1. rhombohedral BiRuAl$_2$O$_6$ (space group R3): PBEsol formation enthalpy -1.95 eV/atom
2. monoclinic SnSi$_2$O$_6$ (space group C2), uniaxial strain ε = -1.5% along [100]: PET-MAD-S 1.6 (machine-learned potential) mean atomic volume 14.2 Å^3/atom
3. GeSe (space group P63/mmc): rev-vdW-DF2 mean atomic volume 22.9 Å^3/atom [experiment: GeSe (Pnma): volume 22.91 Å³/atom (diffraction)]
4. CuAl5 (space group Amm2): EAM (force field) (remark: doubtful: it relaxed to a cell whose proportions differ from the given one's by over 8%) frequency of the lowest Γ-point optical mode (negative values denote imaginary frequencies) 91.05 1/cm
5. hexagonal W$_4$GaAlC$_2$ (space group P-6m2): CHGNet 0.3.0 (machine-learned potential) mean atomic volume 13.4 Å^3/atom
6. trigonal Cd$_4$Hg$_2$S$_3$Se$_3$ (space group P3m1): PET-OMat-S (machine-learned potential) (remark: without LO-TO splitting) highest optical phonon frequency at Γ 262 1/cm
7. trigonal Sn$_6$SSe$_3$Te$_2$ (space group P3m1): PBEsol (remark: without LO-TO splitting) highest optical phonon frequency at Γ 195 1/cm
8. ScAlN2 (space group Pna21), -2.25% biaxial strain in the (100) plane: SevenNet-0 (machine-learned potential) (remark: doubtful: it relaxed to a cell whose proportions differ from the given one's by over 8%) mean atomic volume 12.1 Å^3/atom
9. tetragonal In$_4$P$_2$AsSb (space group P-4m2), at a pressure of 8 GPa: PBE+D4 mean atomic volume 25.7 Å^3/atom
10. rhombohedral GePbCSn (space group R3m): rev-vdW-DF2 density of states N(E) averaged over approximately E$_F$ ± 0.2 eV 0.212 states/eV per atom, average Fermi velocity 4.958 10⁵ m/s
11. BiInO3 (space group Pnma): HSE06@PBE computed bandgap energy 3.44 eV
12. trigonal GeSc$_4$Te$_7$ (space group P-3m1): r2SCAN+rVV10 formation enthalpy -1.16 eV/atom